Simulation summary

SrMg5Al2 (Immm), (130) surface by r²SCAN => work function 3.6 eV
Ca(N3)2 (#70) by r2SCAN, from the elastic constants => v_L (polycrystal) 6.21 km/s, shear-wave speed in the polycrystal 3.41 km/s, elastic Debye temperature 469 K
Hg12Sb (#204) by r²SCAN => theoretical electronic band gap 0.0 eV
KNbOI4 (C2) by HSE06 => theoretical electronic band gap 1.7 eV
monoclinic ZnWO4 by Boltzmann equation in r2SCAN+U => wave-like tunneling fraction of the lattice thermal conductivity at 300 K from the Boltzmann transport equation with r2SCAN+U 8.00 %, ratio of maximum to minimum directional lattice thermal conductivity at 300 K from the Boltzmann transport equation with r2SCAN+U 2.43, lowest directional κ_L at 300 K (r2SCAN+U, phonon BTE) 2.72 W/(m K), average phonon linewidth-to-frequency ratio at 300 K from the Boltzmann transport equation with r2SCAN+U 2.40 %, r2SCAN+U direction-averaged lattice thermal conductivity κ_L at 300 K 4.50 W/(m K) [lab value: thermal conductivity = 4.76 W/(m K) (along a, 300 K, steady-state longitudinal heat flow)]
Ba3OTe (#221) by Eliashberg theory (on r2SCAN's linear response, with PBEsol's spin-orbit correction) => electronic heat capacity coefficient calculated with r2SCAN, after any correction for spin-orbit interaction 14.30 mJ/(mol K²), superconducting transition temperature from anisotropic Eliashberg theory in r2SCAN, including any correction for spin-orbit coupling 2.4 K, electron-phonon coupling constant 0.71, superconducting T_c within the isotropic approximation to Eliashberg theory 2.3 K, r2SCAN pairing gap variation over the Fermi surface, with spin-orbit correction if any 33 %, clean-limit λ_L (r2SCAN, SOC-corrected where applicable) 55 nm
NdMn4Al8 (I4/mmm), (110) surface by r²SCAN => surface energy γ 1.6 J m⁻²
Y2Fe3Al (#166), (10-11) facet by r²SCAN => surface energy γ 1.6 J m⁻²
Ti5Ru (C2/m), (20-1) surface by r²SCAN => surface energy γ 2.2 J m⁻²
MnPd5S (#123) by Boltzmann equation in the hybrid HSE06 => κ_C/(κ_P + κ_C) at 300 K (phonon BTE, HSE06) 7.78 %, average phonon linewidth-to-frequency ratio at 300 K from the Boltzmann transport equation with HSE06 3.11 %
Sc2In4O9 (#165) by r2SCANh, of the electrons alone, at long wavelengths => linear birefringence 0.056, index of refraction (n) 2.025
calcite-type FeBO3 by r²SCAN => G-modulus 102 GPa, Young's modulus 260 GPa [lab value: shear modulus = 115.1 GPa (trigonal, 298 K, Hill average from measured single-crystal stiffnesses, Brillouin scattering)]